Calculated properties

Calculations on MnFe2Si (space group R-3m) (-2% biaxial strain in the (11-20) plane) with CHGNet 0.3.0 (machine-learned potential) yield an average volume per atom of 10.7 Å³ per atom. Measurements on unstrained MnFe2Si (Fm-3m) find a volume of 10.92 Å³/atom (diffraction). Calculations on Hf2ZrTaO8 (space group Pmm2) with MACE-MPA-0 (machine-learned potential) yield an average volume per atom of 11.2 Å³ per atom. With optB88-vdW, we obtain for RuNi (space group R-3m) (biaxially strained by +2% in the (0001) plane) an average volume per atom of 12.9 Å³ per atom. Calculations on TaWMo (space group Fmm2) (-1.6% biaxial strain in the (001) plane) with LDA yield an average volume per atom of 15.6 Å³ per atom. Calculations on W3MoSe8 (space group Pmm2) with MACE-MPA-0+D3(BJ) (machine-learned potential) yield an average volume per atom of 20.7 Å³ per atom. Calculations on FeCo2Te4 (space group C2/m) with MACE-MPA-0 (machine-learned potential) yield an average volume per atom of 20.2 Å³ per atom. Calculations on Fe4Co3Pt (space group Cmmm) (uniaxial strain ε = +2% along [010]) with MACE-MPA-0 (machine-learned potential) yield an average volume per atom of 12.4 Å³ per atom. With PET-OMat-S+D3(BJ) (machine-learned potential), we obtain for CsPt2S3 (space group R-3m) an average volume per atom of 25.1 Å³ per atom. Calculations on InGa3P3Sb (space group Pmm2) (uniaxial strain ε = -1.2% along [100]) with PET-OMat-S (machine-learned potential) yield an average volume per atom of 24.0 Å³ per atom. Calculations on Sr5Ag4Al (space group P4/mmm) with PBEsol yield an average volume per atom of 28.7 Å³ per atom. Calculations on In4P2AsSb (space group Pmm2) (uniaxial strain ε = +2.25% along [010]) with GFN1-xTB (tight binding) yield an average volume per atom of 28.9 Å³ per atom. Calculations on Ga6PAs5 (space group Cm) with GFN1-xTB (tight binding) yield an average volume per atom of 23.8 Å³ per atom. With MACE-MPA-0 (machine-learned potential), we obtain for Pd2Ru2GeSi (space group P-6m2) an average volume per atom of 13.9 Å³ per atom. Calculations on IrWO5 (space group Amm2) with PBEsol yield an average volume per atom of 13.0 Å³ per atom. With SCAN, we obtain for InAlPAs (space group Pmm2) an average volume per atom of 24.0 Å³ per atom. Calculations on RhIrO4 (space group Cmmm) (pressurized to 12 GPa) with PET-OMAD-S (machine-learned potential) yield an average volume per atom of 10.0 Å³ per atom. With PET-MAD-S 1.6+D3(BJ) (machine-learned potential), we obtain for ordered AgCl0.25I0.75 (space group P3m1) (uniaxial strain ε = +2% along [11-20]) an average volume per atom of 30.2 Å³ per atom. With PBEsol, we obtain for MoRu4 (space group P-6m2) an average volume per atom of 13.7 Å³ per atom. Calculations on HfZr3WC5 (space group R3m) (uniaxial strain ε = -3% along [11-20]) with PBEsol yield an average volume per atom of 11.8 Å³ per atom. With PBE, we obtain for Ca2Ni4Cu2P5 (space group I4/mmm) an average volume per atom of 14.2 Å³ per atom. With rev-vdW-DF2, we obtain for TaWSe4 (space group P-6m2) an average volume per atom of 21.3 Å³ per atom. Calculations on BiTe (space group P-3m1) (biaxially strained by -2% in the (0001) plane) with GFN1-xTB (tight binding) yield an average volume per atom of 30.6 Å³ per atom. When unstrained BiTe (P-3m1) is measured, the volume is 33.89 Å³/atom (diffraction). Calculations on ordered AlP0.875As0.125 (space group Cm) with PBEsol yield an average volume per atom of 21.3 Å³ per atom. Calculations on NaCl-type PaN with r²SCAN yield an average volume per atom of 15.1 Å³ per atom.